crystal & symmetry & case & theory & remark & result & expt. \\
\hline
SnPtS3Te & P3m1 & - & LDA & - & density of states within about 0.2 eV of the Fermi energy 0.354 states/eV per atom & - \\
rock-salt InP & Fm-3m, No. 225 & (001) plane strained biaxially by -1.5% & r²SCAN-L & - & density of states within about 0.2 eV of the Fermi energy 0.527 states/eV per atom; mean magnitude of the group velocity on the Fermi surface 6.523 10⁵ m/s; E_strained − E_unstrained 5.388 meV/atom; direction-averaged in-plane stress σ_ip (positive for tension) -2.843 GPa & - \\
Mo2Al3 intermetallic & I4/mmm, No. 139 & (001) plane strained biaxially by +2.4% & AM05 & - & density of states within about 0.2 eV of the Fermi energy 0.511 states/eV per atom & - \\
CaPdPO6 & P312, No. 149 & - & BLYP & doubtful: the average over energy may be far from the value at the Fermi level itself, and can even change the other way & density of states within about 0.2 eV of the Fermi energy 0.728 states/eV per atom & - \\
CrMn2Pt & Fm-3m & on the lattice of CrMn2Co & rSCAN & doubtful & density of states within about 0.2 eV of the Fermi energy 0.627 states/eV per atom; mean magnitude of the group velocity on the Fermi surface 3.484 10⁵ m/s; degree of spin polarisation around E_F 28.60 %; largest local spin magnetic moment μ_spin 3.753 Bohr magnetons & - \\
Ca2Ir2Al intermetallic & Immm, No. 71 & +1.5% strain along the [001] axis, no transverse cell relaxation & vdW-DF-C09 & - & density of states within about 0.2 eV of the Fermi energy 0.461 states/eV per atom & - \\
Ti2MoN3 & Immm & at 6 GPa & AM05 & - & density of states within about 0.2 eV of the Fermi energy 0.440 states/eV per atom & - \\
Cs2NbBr4I2 & I4/mmm, No. 139 & in the Rb2NbBr4I2 lattice & GGA-PBEsol & - & density of states within about 0.2 eV of the Fermi energy 0.981 states/eV per atom & - \\
PdNiCuSn intermetallic & Pmmm, No. 47 & +1.2% [001]/[010] shear strain & r²SCAN & - & density of states within about 0.2 eV of the Fermi energy 0.411 states/eV per atom; mean magnitude of the group velocity on the Fermi surface 6.238 10⁵ m/s; E_strained − E_unstrained 0.345 meV/atom; shearing stress 0.682 GPa & - \\
TaRhCoCu intermetallic & F-43m, No. 216 & - & r²SCAN-L & - & density of states within about 0.2 eV of the Fermi energy 0.315 states/eV per atom; mean magnitude of the group velocity on the Fermi surface 3.944 10⁵ m/s & - \\
cubic Laves phase TaCo2 & - & - & r²SCAN & - & density of states within about 0.2 eV of the Fermi energy 0.787 states/eV per atom; degree of spin polarisation around E_F 23.60 %; largest local spin magnetic moment μ_spin 1.460 Bohr magnetons & - \\
half-Heusler NiMnSb & F-43m, No. 216 & (001) plane strained biaxially by +2.25% & r²SCAN & - & density of states within about 0.2 eV of the Fermi energy 0.279 states/eV per atom; mean magnitude of the group velocity on the Fermi surface 7.809 10⁵ m/s; degree of spin polarisation around E_F 59.44 %; largest local spin magnetic moment μ_spin 3.927 Bohr magnetons & unstrained NiMnSb (F-43m): ordered moment = 3.85 μB (for Mn, XMCD sum rules) \\
titanium gallium hydride (TiGaH6) & R-3m, No. 166 & - & GGA-PBEsol & - & density of states within about 0.2 eV of the Fermi energy 0.168 states/eV per atom; Hill shear modulus 60.55 GPa; E_Hill 153.6 GPa; Hill-averaged Poisson ratio 0.268; v_L (polycrystal) 6.863 km s⁻¹; v_t (polycrystal) 3.863 km s⁻¹ & - \\
cobalt telluride (Co2Te) & Cmcm, No. 63 & - & HSE & - & density of states within about 0.2 eV of the Fermi energy 0.287 states/eV per atom; degree of spin polarisation around E_F 15.88 %; largest local spin magnetic moment μ_spin 1.916 Bohr magnetons & - \\
Au3BiS4 & C2/m & - & r²SCAN & - & density of states within about 0.2 eV of the Fermi energy 0.162 states/eV per atom & - \\
chromium cobalt germanide (CrCo2Ge) & P4/mmm, No. 123 & - & WC & - & density of states within about 0.2 eV of the Fermi energy 0.494 states/eV per atom; mean magnitude of the group velocity on the Fermi surface 2.469 10⁵ m/s; degree of spin polarisation around E_F 93.70 %; largest local spin magnetic moment μ_spin 1.991 Bohr magnetons & - \\
ScMn2 & Fd-3m & on the lattice of ScOs2 & HSE & - & density of states within about 0.2 eV of the Fermi energy 0.867 states/eV per atom; degree of spin polarisation around E_F -71.80 %; largest local spin magnetic moment μ_spin 3.786 Bohr magnetons & - \\
niobium selenide (Nb2Se3) & P21/m, No. 11 & - & AM05 & - & density of states within about 0.2 eV of the Fermi energy 0.513 states/eV per atom & - \\
D022-type Ni3Al & - & - & GGA-PBEsol & - & density of states within about 0.2 eV of the Fermi energy 1.266 states/eV per atom; mean magnitude of the group velocity on the Fermi surface 1.826 10⁵ m/s; Hill shear modulus 76.01 GPa; E_Hill 202.6 GPa; energy per atom referenced to the Pm-3m structure 35.80 meV/atom; Hill-averaged Poisson ratio 0.333 & Ni3Al (L1_2, Pm-3m): shear modulus = 77.3 GPa, Young's modulus = 203.1 GPa; Ni3Al (Pm-3m): Poisson's ratio = 0.305 (polycrystal, 298 K) \\
MnS2 & P-3m1 & +2.4% biaxial strain in the (0001) plane & rev-vdW-DF2+SOC & - & density of states within about 0.2 eV of the Fermi energy 0.463 states/eV per atom; largest local spin magnetic moment μ_spin 2.830 Bohr magnetons; largest single-atom μ_orb (magnitude) 0.002 Bohr magnetons & unstrained MnS2 (pyrite, Pa-3): ordered moment = 5 μB (for Mn) \\
FeNiAl2 intermetallic & P4/mmm, No. 123 & - & LDA+SOC & - & density of states within about 0.2 eV of the Fermi energy 0.546 states/eV per atom & - \\
NbCo2Sn & Fm-3m & - & HSE & - & density of states within about 0.2 eV of the Fermi energy 0.225 states/eV per atom; degree of spin polarisation around E_F 92.68 %; largest local spin magnetic moment μ_spin 1.594 Bohr magnetons & - \\
Hf2Ti2IrCu & P4/mmm & -3.6% biaxial strain in the (001) plane & r²SCAN+SOC & - & density of states within about 0.2 eV of the Fermi energy 0.462 states/eV per atom; E_strained − E_unstrained 31.41 meV/atom; direction-averaged in-plane stress σ_ip (positive for tension) -8.520 GPa & - \\
NiAu2CuSn4 & C2/m & - & HSE & - & density of states within about 0.2 eV of the Fermi energy 0.276 states/eV per atom & - \\